Simulation summary

Measurements on CuAlO2 (P63/mmc) find a volume of 9.99 Å³/atom (diffraction). PET-OMAD-S (machine-learned potential) predicts that 2H delafossite CuAlO2 has a V/N of 9.9 Å³/atom.
PET-OMAD-S (machine-learned potential) predicts that monoclinic Zr2Nb3C2N3 [Cm] has a V/N of 11.3 Å³/atom.
GGA-PBEsol predicts that rhombohedral InBGaAl2P5 [R3m] has a V/N of 19.5 Å³/atom.
PET-OMat-S (machine-learned potential) gives trigonal SrAs2O6 [P-31m] (under 8 GPa pressure) a V/N of 12.1 Å³/atom.
GGA-PBE predicts that Ta6Co8Zn15 [Fm-3m] has a V/N of 14.3 Å³/atom.
GGA-PBE predicts that cubic Pb2TiSnO6 [Fm-3m] (-1% [110] uniaxial strain) has a V/N of 13.2 Å³/atom.
GGA-PBEsol predicts that trigonal Fe2PdPt [P3m1] has a V/N of 13.4 Å³/atom.
In the lab, W (Im-3m) shows a volume of 15.85 Å³/atom (298 K, diffraction). GGA-PBE gives cubic W [Im-3m] a V/N of 16.1 Å³/atom.
rev-vdW-DF2 predicts that trigonal TaSnPtS6 [P3m1] (-2% [1-100] uniaxial strain) has a V/N of 20.2 Å³/atom.
PET-OMat-S+D3(BJ) (machine-learned potential) gives cubic Ba2ZrTiO6 [Fm-3m] (+0.5% [110] uniaxial strain) a V/N of 13.9 Å³/atom.
Experiment gives unstrained CdTe (F-43m) a volume of 34.01 Å³/atom (diffraction). PET-OMat-S (machine-learned potential) gives wurtzite CdTe [P63mc] (+1% biaxial strain in the (0001) plane) a V/N of 36.9 Å³/atom.
GGA-PBEsol gives orthorhombic Ga3PAs2 [Pmm2] ((100) biaxial strain, ε = +2%) a V/N of 22.4 Å³/atom.